Q: What does revPBE0 give for the point defect As<sub>Cu</sub> in CuBS<sub>2</sub> [I-42d, no. 122] (1 out of 10)?
A: The calculated widest gap near the Fermi level is 2.396 eV and the calculated gap between filled and empty levels is 2.396 eV.
Measurements on CuBS2 (I-42d) find an optical gap of 3.61 eV (at an unstated temperature, by diffuse reflectance, on a powder).

Task: estimate the HSE result for Ge substituting for Si in AgCuZnSiTe4 [I-4] (1 in 4).
Answer: calculated widest gap near the Fermi level 0.685 eV and calculated gap between filled and empty levels 0.685 eV

Q: What does M08-SO give for the point defect N<sub>Li</sub><sup>0</sup> (next to 4 Li, 4 N and 2 V) in alpha-Li<sub>7</sub>VN<sub>4</sub> (48-atom simulation cell) (remark: doubtful)?
A: The calculated widest gap near the Fermi level is 4.855 eV.

Q: What does GGA-PBEsol give for the point defect In<sub>Ca</sub> (site 1 of 2) in Ca<sub>2</sub>ZnTeO<sub>6</sub> [R3, no. 146] (1 out of 6)?
A: The calculated widest gap near the Fermi level is 1.310 eV and the calculated gap between filled and empty levels is 0.000 eV.

Task: estimate the r²SCAN result for the point defect V<sub>Ti</sub><sup>0</sup> in TiGeO<sub>4</sub> [I4<sub>1</sub>md, no. 109] (48-atom simulation cell) (remark: doubtful: the moment doesn't fit the electron count, so bands are partly filled on this k-mesh).
Answer: calculated widest gap near the Fermi level 1.470 eV and calculated gap between filled and empty levels 0.000 eV

Q: What does GGA-PBEsol give for the point defect Zn<sub>Ag</sub> (site 2 of 4) in AgVO<sub>3</sub> [P1, no. 1] (1 out of 8) (remark: doubtful: it relaxed to a cell whose proportions differ from the given one's by over 8%)?
A: The calculated widest gap near the Fermi level is 1.236 eV and the calculated gap between filled and empty levels is 0.000 eV.

Q: What does Hartree-Fock give for Ca<sub>3</sub>SiO [Imma, no. 74] (remark: doubtful)?
A: The calculated widest gap near the Fermi level is 5.456 eV and the calculated gap between filled and empty levels is 5.456 eV.
In experiments on it, the band gap is 0.87 eV (powder, diffuse reflectance).

Task: estimate the HSE result for the point defect V<sub>Se</sub><sup>0</sup> (site 2 of 3) in Pb<sub>5</sub>SnSe<sub>6</sub> [P-3m1, no. 164] (36-atom simulation cell) (remark: doubtful).
Answer: calculated widest gap near the Fermi level 0.374 eV

Task: estimate the r2SCAN0 result for the point defect P<sub>O</sub> (site 1 of 4) in K<sub>3</sub>V<sub>5</sub>O<sub>14</sub> [P31m, no. 157] (1 out of 28) (remark: doubtful).
Answer: calculated widest gap near the Fermi level 1.850 eV

Q: What does HSE give for the point defect V<sub>Cd</sub><sup>0</sup> (next to 2 S and 2 Te) in ordered CdS<sub>0.75</sub>Te<sub>0.25</sub> [P-4m2, no. 115] (32-atom simulation cell) (remark: doubtful: the moment doesn't fit the electron count, so bands are partly filled on this k-mesh)?
A: The calculated widest gap near the Fermi level is 1.274 eV, the calculated gap between filled and empty levels is 0.000 eV, the net spin moment of the cell is 1 μB and the largest spin moment on one atom is 0.258 μB.

Task: estimate the HSE result for a neutral O vacancy (next to 3 Mg and 3 Ni) in Mg5Ni3O8 [R-3m] (32-atom cell) (remark: doubtful: the moment doesn't fit the electron count, so bands are partly filled on this k-mesh).
Answer: calculated widest gap near the Fermi level 1.647 eV, calculated gap between filled and empty levels 0.000 eV, net spin moment of the cell 10.5 μB and largest spin moment on one atom 1.696 μB

Q: What does B3PW91 give for Gd<sub>2</sub>Mo<sub>3</sub>O<sub>12</sub> [P-42<sub>1</sub>m, no. 113]?
A: The calculated widest gap near the Fermi level is 5.305 eV, the calculated gap between filled and empty levels is 5.305 eV and the largest spin moment on one atom is 6.834 μB.

Task: estimate the GGA-PBEsol result for Hg substituting for Cd in chalcopyrite CdSiAs2 [I-42d] (1 in 10).
Answer: calculated widest gap near the Fermi level 0.514 eV and calculated gap between filled and empty levels 0.514 eV
In experiments on undoped CdSiAs2 (chalcopyrite, I-42d), the band gap is 1.55 eV.

Q: What does r2SCAN+D4 give for the point defect S<sub>Se</sub> (site 2 of 4) in ordered In<sub>0.875</sub>Ga<sub>0.125</sub>Te<sub>0.5</sub>Se<sub>0.5</sub> [Pm, no. 6] (doped with 25% sulfur)?
A: The calculated widest gap near the Fermi level is 0.493 eV and the calculated gap between filled and empty levels is 0.493 eV.

Task: estimate the GGA-PBEsol result for the point defect Si<sub>Ga</sub> (site 3 of 3) in Ga<sub>3</sub>Al<sub>4</sub>N<sub>7</sub> [Cm, no. 8] (1 out of 6).
Answer: calculated widest gap near the Fermi level 2.910 eV and calculated gap between filled and empty levels 0.000 eV

Task: estimate the HSE result for a neutral O vacancy (next to 2 Fe and 2 Ti) in FeTi2O5 [Cmcm] (48-atom cell) (remark: doubtful).
Answer: calculated widest gap near the Fermi level 1.437 eV

Q: What does HSE give for the point defect V<sub>S</sub><sup>0</sup> (site 2 of 2) in K<sub>2</sub>Mn<sub>3</sub>S<sub>4</sub> [P2/c, no. 13] (36-atom simulation cell) (remark: not the ground state)?
A: The calculated widest gap near the Fermi level is 1.605 eV, the calculated gap between filled and empty levels is 1.605 eV, the net spin moment of the cell is 60 μB and the largest spin moment on one atom is 4.546 μB.

Q: What does HSE give for the point defect Ti<sub>Hf</sub> in HfFe<sub>4</sub>Ge<sub>6</sub> [I-42m, no. 121] (1 out of 4)?
A: The calculated widest gap near the Fermi level is 0.755 eV and the calculated gap between filled and empty levels is 0.755 eV.

Q: What does LDA give for the point defect Ga<sub>Al</sub> in ordered AlAs<sub>0.5</sub>Sb<sub>0.5</sub> [I-42d, no. 122] (doped with 3.12% gallium)?
A: The calculated widest gap near the Fermi level is 1.240 eV and the calculated gap between filled and empty levels is 1.240 eV.

Q: What does LAK give for the point defect Sb<sub>Se</sub> in ZnAlAsSe [R3m, no. 160] (1 out of 7) (remark: doubtful: the moment doesn't fit the electron count, so bands are partly filled on this k-mesh)?
A: The calculated widest gap near the Fermi level is 2.277 eV and the calculated gap between filled and empty levels is 0.000 eV.

Q: What does LDA give for Cl substituting for Se (4-fold site) in Ag2SiSe3 [P21/c] (1 in 12)?
A: The calculated widest gap near the Fermi level is 0.477 eV and the calculated gap between filled and empty levels is 0.000 eV.

Q: What does HSE give for the point defect V<sub>Te</sub><sup>0</sup> (site 7 of 8) in Ge<sub>2</sub>BiSb<sub>3</sub>Te<sub>8</sub> [Cm, no. 8] (42-atom simulation cell)?
A: The calculated widest gap near the Fermi level is 0.570 eV and the calculated gap between filled and empty levels is 0.570 eV.

Q: What does PBEsol0 give for the point defect H<sub>i</sub><sup>0</sup> in Cs<sub>2</sub>PaF<sub>7</sub> [C2/c, no. 15] (40-atom simulation cell)?
A: The calculated widest gap near the Fermi level is 5.045 eV, the calculated gap between filled and empty levels is 5.045 eV and the net spin moment of the cell is 1 μB.

Task: estimate the DSH result for the point defect Cr<sub>Ta</sub> in β-TaNO (1 out of 8) (remark: doubtful).
Answer: calculated widest gap near the Fermi level 2.342 eV
Measurements on undoped TaNO (P21/c) find a band gap of 2.4 eV.

Task: estimate the HSE result for 2H-WTe<sub>2</sub>.
Answer: calculated widest gap near the Fermi level 1.240 eV and calculated gap between filled and empty levels 1.240 eV
Experiment gives WTe2 (1T', 6-layer polytype) a band gap of 0.06 eV (quantum spin Hall monolayer on bilayer graphene/6H-SiC, ARPES).

Task: estimate the DD-RSH-CAM result for Y substituting for La in fergusonite LaNbO4 [C2/c] (1 in 4).
Answer: calculated widest gap near the Fermi level 6.360 eV and calculated gap between filled and empty levels 6.360 eV
In experiments on LaNbO4 (C2/c), the optical gap is 4.35 eV (from a fit that allows for excitons, at an unstated temperature, by diffuse reflectance, on a powder).

Q: What does HSE give for the point defect Pt<sub>S</sub><sup>0</sup> in Cs<sub>2</sub>Pt<sub>3</sub>S<sub>4</sub> [Fmmm, no. 69] (36-atom simulation cell)?
A: The calculated widest gap near the Fermi level is 2.317 eV and the calculated gap between filled and empty levels is 2.317 eV.

Task: estimate the r2SCAN+SOC result for Pb3O4 [Pbam].
Answer: calculated widest gap near the Fermi level 1.330 eV and calculated gap between filled and empty levels 1.330 eV
When Pb3O4 (P42/mbc) is measured, the band gap is 2.1 eV (powder, optical).

Q: What does r2SCAN0 give for the point defect V<sub>In</sub><sup>0</sup> (site 3 of 7) in ordered In<sub>0.875</sub>Ga<sub>0.125</sub>P<sub>0.125</sub>As<sub>0.875</sub> [P1, no. 1] (32-atom simulation cell) (remark: doubtful: a hybrid seldom loses a moment, so this one has probably kept a false state from its start)?
A: The calculated widest gap near the Fermi level is 0.441 eV, the calculated gap between filled and empty levels is 0.000 eV, the net spin moment of the cell is 0.000 μB and the largest spin moment on one atom is 0.001 μB.

Task: estimate the GW (G0W0@r2SCAN) result for the point defect V<sub>Se</sub><sup>0</sup> (site 2 of 3) in ordered ZnS<sub>0.25</sub>Se<sub>0.75</sub> [Cm, no. 8] (32-atom simulation cell).
Answer: calculated widest gap near the Fermi level 3.016 eV and calculated gap between filled and empty levels 3.016 eV

Task: estimate the r2SCANh result for As substituting for S in CsIrS2 [P63/mmc] (1 in 16) (remark: doubtful: the cells may be in different spin or electronic states, so their differences needn't come from the stated change).
Answer: calculated widest gap near the Fermi level 1.227 eV, calculated gap between filled and empty levels 0.000 eV, net spin moment of the cell 0.500 μB and largest spin moment on one atom 0.087 μB

Task: estimate the B3LYP result for Cd<sub>2</sub>Sn<sub>4</sub>Zn<sub>2</sub>O<sub>7</sub>N [P1, no. 1] (near pair).
Answer: calculated widest gap near the Fermi level 1.865 eV and calculated gap between filled and empty levels 1.865 eV